Simulation summary

Calculations on a (110) slab of MnPtSb in F-43m (4.3 Å thick film) with PBE (remark: doubtful: it includes the strain energy of another functional's geometry) yield a γ_surf of 0.99 J/m2.

With PBEsol, we obtain for a (11-20) slab of ScAlAs2 in R-3m (3.8 Å thick film) a conduction band minimum below the vacuum level of 3.96 eV.

Calculations on the (11-20) surface of millerite (NiS) in R3m (14.1 Å film) with PBEsol yield a γ_surf of 0.80 J/m2.

Calculations on a (110) slab of HfTiN2 in P4/mmm (6.6 Å thick film) with PBEsol yield a workfunction of 2.50 eV.

With PBEsol, we obtain for Cu4InGa3O8 in P2/m a formation energy of -1.29 eV per atom.

Calculations on C substituting for N in ZrN in P63/mmc (1 in 18) with SevenNet-l3i5 (machine-learned potential) yield a substitutional energy of 1.75 eV.

Calculations on the (010) surface of TaTiO4 in Cmmm (3.4 Å film) with LDA (remark: doubtful: it includes the strain energy of another functional's geometry) yield a γ_surf of 1.22 J/m2.

With r2SCAN, we obtain for C-site N in B1 germanium carbide (1/16 substitution) a DOS near EF (about ±0.4 eV) of 0.286 states/eV per atom.

Calculations on a 2D sheet of zirconium(IV) telluride in P-3m1 (1 layer thick) with r2SCAN+D3(BJ)+SOC yield a workfunction of 4.89 eV.

Calculations on a (100) slab of Hg2MgS2Se in I-4m2 (8.4 Å thick film) with PW91 yield a conduction band minimum below the vacuum level of 4.59 eV.

With optB88-vdW, we obtain for a neutral Te antisite on the Se site (next to 6 Sb) in ScSbSe2Te in R3m (relative to the pure elements, supercell of 30 atoms) (remark: doubtful: it includes the strain energy of another functional's geometry) a formation energy of 0.81 eV.

With PBEsol, we obtain for a neutral Sb vacancy in SrAg4PSb in R3m (28-atom cell) (remark: doubtful: the result may have an error that comes from the set-up or the analysis) a mean outward displacement of first-shell atoms from the defect site of -0.318 angstrom.

With PBE+D3(BJ), we obtain for Nb2Mo2S3Se2Te3 in Pm a DOS near EF (about ±0.4 eV) of 0.434 states/eV per atom and an energy of mixing ΔE_mix (reference states: Mo4S3Se2Te3 and Nb4S3Se2Te3, both in space group Pm) of -13.81 meV atom⁻¹.

In experiments on MoSi2 (I4/mmm), the formation enthalpy is -132 kJ/mol (298 K, Knudsen effusion). With r2SCAN, we obtain for α-moly disilicide (remark: doubtful: it includes the strain energy of another functional's geometry) a formation energy of -0.46 eV per atom.

Calculations on a (110) slab of L10 FeNi in P4/mmm (3.5 Å thick film) with PW91 yield a calculated electronic band gap of 0.00 eV.

Calculations on InGaTe2 in R-3m with PBE yield a cell length a of 4.311 angstrom, a unit-cell edge length c of 21.26 angstrom, a density ρ of 6.404 g/cm3, a mean nearest-neighbor separation of 3.036 angstrom and a shortest interatomic distance of 3.017 angstrom.

Calculations on a (110) slab of Pb2TeS in P4/mmm (9.4 Å thick film) with PBEsol yield an ionization potential of 4.27 eV.

In the lab, HfSiO4 (I41/amd) shows a static permittivity of 9.71 (powder, LCR meter at 1 MHz). With PBEsol, we obtain for hafnium(IV) silicate in I-4m2 a static relative permittivity of 15.7.

Calculations on a (10-10) slab of NiZnSn2 (ca. 7 Å thick) with PBEsol yield a cell length a of 4.165 angstrom, a b-axis lattice constant of 4.973 angstrom, a mean nearest-neighbor separation of 2.518 angstrom and a z_max − z_min of the atomic positions of 5.583 angstrom.

With PBE, we obtain for a (111) slab of L12 Ni3Ga (6.1 Å thick film) a net magnetization of 0.22 Bohr magnetons per atom.

Calculations on Ca3Cu2O4Cl2 in I4/mmm with LDA yield a DOS near EF (about ±0.4 eV) of 0.139 states/eV per atom.

With LDA, we obtain for AgP2BiSe6 in P21 a formation energy of -0.08 eV per atom.

With SevenNet-l3i5+D3(BJ) (machine-learned potential), we obtain for GeSn2SiO8 in P2/m a bulk elastic modulus of 216 GPa.

Calculations on a sheet of YCl in R-3m (1 layer) with rev-vdW-DF2 yield a DOS near EF (about ±0.2 eV) of 1.623 states/eV per atom.